Task: estimate the HSE06 hybrid DFT result for SrPtAl<sub>3</sub> in I4mm (remark: without LO-TO splitting).
Answer: highest Γ-point phonon frequency 310 cm⁻¹

In experiments on unstrained SiO2 (P41212), the highest zone-centre phonon is 1196 cm⁻¹ (powder, infrared spectroscopy).
Q: What does GGA-PBEsol give for alpha-cristobalite silica in P4<sub>1</sub>2<sub>1</sub>2 (-0.5% biaxial strain in the (001) plane) (remark: without LO-TO splitting)?
A: The highest Γ-point phonon frequency is 1182 cm⁻¹.

Task: estimate the r2SCAN meta-GGA result for Li4SrSb2 in R-3m.
Answer: formation energy -0.93 eV atom⁻¹

Task: estimate the r2SCAN meta-GGA result for Lu in P63/mmc (+1% biaxial strain in the (11-20) plane).
Answer: D(E) averaged from about 0.2 eV below to about 0.2 eV above E<sub>F</sub> 1.688 states/eV per atom, average v<sub>F</sub> 2.953 10⁵ m/s, orientationally averaged unscreened plasma frequency 4.012 eV, ρ<sub>0λ</sub> averaged over transport directions 10.21 10⁻¹⁶ Ω m², E<sub>strained</sub> − E<sub>unstrained</sub> 1.988 meV atom⁻¹ and mean in-plane stress (negative in compression) 0.976 GPa

Q: What does GGA-PBEsol give for TiRu2RhAl2 in P4mm?
A: The basal-plane resistivity scaling figure of merit (ρ<sub>0λ</sub>) is 14.79 10⁻¹⁶ Ω m², the out-of-plane (c-axis) ρλ product is 12.69 10⁻¹⁶ Ω m², the ν<sub>H</sub> is 0.276, the isotropic aggregate V<sub>P</sub> is 6.721 km/s, the v<sub>t</sub> (polycrystal) is 3.736 km/s and the Debye temperature from elastic wave velocities is 519.8 K.

Q: What does Stillinger-Weber (force field) give for ordered Hg<sub>0.75</sub>Zn<sub>0.25</sub>S<sub>0.25</sub>Te<sub>0.75</sub> in Amm2?
A: The B<sub>0</sub> is 49 GPa.

Task: estimate the GGA-PBEsol result for ordered Ba<sub>0.5</sub>Sr<sub>0.5</sub>CaOTe in P3m1 (+1.2% biaxial strain in the (0001) plane).
Answer: mean atomic volume 28.8 Å3/atom

Task: estimate the PET-MAD-S 1.6 (machine-learned potential) result for CsRbCd2Sb2 in P4mm.
Answer: mean atomic volume 35.7 Å3/atom

Task: estimate the PET-MAD-S 1.6 (machine-learned potential) result for BAl<sub>2</sub>N<sub>3</sub> in Cc (+2% biaxial strain in the (100) plane).
Answer: E<sub>strained</sub> − E<sub>unstrained</sub> 11.98 meV atom⁻¹ and mean in-plane stress (negative in compression) 10.54 GPa

Q: What does DFT-LDA give for BaAu2Te2 in I4/mmm?
A: The mean atomic volume is 26.5 Å3/atom.

Measurements on Cs2LiInCl6 (R-3m) find a volume of 28.02 Å³/atom (diffraction).
Q: What does GGA-PBEsol give for Cs<sub>2</sub>LiInCl<sub>6</sub> in Fm-3m?
A: The mean atomic volume is 26.7 Å3/atom.

Q: What does r2SCAN meta-GGA give for Mg3Hf3NiPd5 in Cmm2 (at 8 GPa)?
A: The mean atomic volume is 16.0 Å3/atom.

Q: What does r2SCAN meta-GGA give for ordered MgSi<sub>0.5</sub>Ge<sub>0.5</sub>P<sub>2</sub> in I-4?
A: The frequency of the lowest Γ-point optical mode (negative values denote imaginary frequencies) is 124.0 cm⁻¹.

Task: estimate the r2SCAN meta-GGA result for MoRh<sub>2</sub>Zn in Pmmm.
Answer: crystallographic density D<sub>x</sub> 10.84 g/cm³, average nearest-neighbor distance 2.673 angstrom, a-axis length 2.783 angstrom, lattice parameter b 3.618 angstrom, c lattice constant 5.584 angstrom and average of the 12 shortest interatomic distances from the Mo site 2.716 angstrom

Q: What does GGA-PBEsol give for BaZnCuSi in R3m?
A: The bulk resistivity at room temperature is 52.0 micro-ohm cm.

Task: estimate the HISS+SOC result for ordered Mg<sub>0.5</sub>Zn<sub>1.5</sub>Pd in P6/mmm.
Answer: calculated band gap E<sub>g</sub> 0.00 eV